Computed values

Formula & Symmetry & Method & Result & measured \\
\hline
AuTeI & P21/c, no. 14 & PBEsol & formation energy -0.10 eV/atom & - \\
crednerite (MnCuO2) & - & revPBE & formation energy -1.13 eV/atom & - \\
La5Ge3 & P63/mcm, no. 193 & PBE & volume 30.6 Å³/atom & - \\
post-perovskite IrCaO3 & - & r2SCAN+D3 & isotropic shear modulus 84.6 GPa; isotropic Young's modulus 220 GPa; isotropic Poisson's ratio 0.301; elastic constant C11 425 GPa; elastic constant C12 106 GPa; elastic constant C13 81.2 GPa & - \\
lillianite (Bi2Pb3S6) & - & r2SCAN & bulk modulus 47 GPa & - \\
LuSi & Cmcm, no. 63 & PET-OMATPES (a learned potential that was trained on r2SCAN), at its own relaxed structure and not DFT's & formation energy -0.84 eV/atom & - \\
PbO & P4/nmm, no. 129 & HSE06+D3 & computed least direct gap 3.31 eV & smallest direct gap = 2.84 eV (300 K, optical absorption) \\
double perovskite TaYSr2O6 & - & revPBE & computed band gap 3.89 eV & optical gap = 4.7 eV (at room temperature, from the onset of optical absorption) \\